Computed values

Crystal & Symmetry & Case & Functional & Remark & Work function [eV] & experiment \\
\hline
hexagonal germanium (Ge) & P6$_{3}$/mmc & (0001) face, t$_{film}$ = 17.4 Å & r2SCAN+SOC & - & 4.27 & Ge (diamond, Fd-3m): work function = 5 eV \\
cubic copper (Cu) & Fm$\bar{3}$m & (311) face, t$_{film}$ = 10.8 Å & DFT (r2SCAN) & - & 4.43 & work function = 4.42 eV ((311) face) \\
orthorhombic WRuO$_{4}$(100) surface & Cmmm & t$_{film}$ = 13.6 Å & DFT (r2SCAN) & - & 5.81 & - \\
Ta2WMo2 & Fmmm & (010) surface, 6.9 Å film & DFT-PBEsol & - & 4.84 & - \\
hexagonal tantalum(III) nitride (TaN) & P$\bar{6}$2m & (10$\bar{1}$0) face, t$_{film}$ = 12.0 Å & AM05 & - & 3.88 & TaN (phase not stated): work function = 4.3 eV (film, approximate, gate metal) \\
HfTe2 & P-3m1 & sheet, 5 layers & DFT (r2SCAN) & - & 4.83 & - \\
orthorhombic W$_{2}$MoSi$_{6}$(001) surface & Fmmm & t$_{film}$ = 13.6 Å & DFT-PBEsol & - & 4.40 & - \\
nickel diantimonide (NiSb$_{2}$) & - & (100)-oriented film, t ≈ 10 Å, outermost Sb atoms replaced with P & DFT-PBE & - & 4.93 & - \\
Heusler Ru$_{2}$FeSn(110) surface & - & t$_{film}$ = 6.5 Å & DFT-PBEsol & - & 4.66 & - \\
tetragonal Nb$_{2}$Cr$_{2}$CN(110) surface & P4mm & t$_{film}$ = 6.4 Å & DFT-PBEsol & doubtful & 4.11 & - \\
cubic BeCo$_{2}$Si(110) surface & Fm$\bar{3}$m & t$_{film}$ = 3.8 Å & DFT-PBEsol & - & 5.01 & - \\
HfTiMo2Si4 & C2/m & (100) surface, 18.8 Å film & DFT (r2SCAN) & - & 3.90 & - \\
rutile-type rhodium(IV) oxide(110) surface & - & t$_{film}$ = 9.5 Å & r2SCAN+rVV10 & - & 6.68 & - \\
rhombohedral TaW$_{3}$(0001) surface & R$\bar{3}$m & t$_{film}$ = 4.6 Å & DFT-PBE & - & 3.79 & - \\
trigonal TiSTe & P3m1 & 2D form, 1L & DFT-PBE & doubtful & 5.28 & - \\
Au3CuSn4 & C2/m & (100) surface, 16.1 Å film & DFT (r2SCAN) & - & 4.58 & - \\
ordered In$_{0.5}$Ga$_{0.5}$Se$_{0.5}$Te$_{0.5}$ & - & $\mathrm{V_{In}}^{×}$ defect in a sheet, calculated in a cell of 36 atoms & DFT-PBE & doubtful & 4.87 & - \\
CoAl6 & C2/m & (100) surface, 4.3 Å film & DFT-PBEsol & - & 4.31 & - \\
manganese monoboride (MnB) & - & (001)-oriented film, t ≈ 8 Å, outermost Mn atoms replaced with Co & revPBE & - & 4.64 & - \\
orthorhombic NbMoSe$_{4}$ & Pmmn & 2D form, 4-layer-thick film & PBE+D3(BJ) & - & 5.52 & - \\
orthorhombic ordered PdGe$_{0.5}$Si$_{0.5}$(010) surface & Pmc2$_{1}$ & t$_{film}$ = 6.3 Å & DFT (r2SCAN) & - & 4.31 & - \\
fcc cobalt metal(110) surface & - & t$_{film}$ = 8.7 Å & DFT (LDA) & - & 4.83 & Co (fcc, Fm-3m): work function = 5 eV \\
TaAl & R-3m & (11-20) surface, 8.8 Å film & DFT-PBE & - & 3.77 & - \\
ordered Sb$_{2}$S$_{1.5}$Te$_{1.5}$ & - & $\mathrm{N_{S}}$ defect (5-fold site) in a sheet, site fraction 1/6 & DFT-PBE & doubtful & 5.02 & - \\
2H-tantalum disulphide & - & 2D form, 2-layer-thick film & PBE+D3(BJ) & - & 5.94 & TaS2 (P63/mmc): work function = 5.6 eV \\
ferroselite (iron diselenide) & - & (010) face, t$_{film}$ = 8.7 Å & DFT-PBEsol & doubtful & 4.93 & - \\
orthorhombic ordered Hf$_{0.5}$Zr$_{0.5}$Si(010) surface & Pmc2$_{1}$ & t$_{film}$ = 15.7 Å & DFT (LDA) & - & 4.10 & - \\
o-zirconium ruthenium phosphide(010) surface & - & t$_{film}$ = 7.7 Å & DFT-PBE & - & 4.13 & - \\
tin antimonide (SnSb) & - & (001)-oriented film, thickness ≈ 9 Å & DFT-PBE & - & 4.15 & - \\
SrAgAs & P63/mmc & (11-20) surface, 6.7 Å film & DFT-PBE & - & 4.07 & - \\
trigonal PtSeTe(11$\bar{2}$0) surface & P3m1 & t$_{film}$ = 9.8 Å & DFT (r2SCAN) & - & 4.78 & - \\
nickel monosilicide (NiSi) & - & (001)-oriented film, t ≈ 11 Å, outermost Ni atoms replaced with Co & DFT (LDA) & - & 4.74 & - \\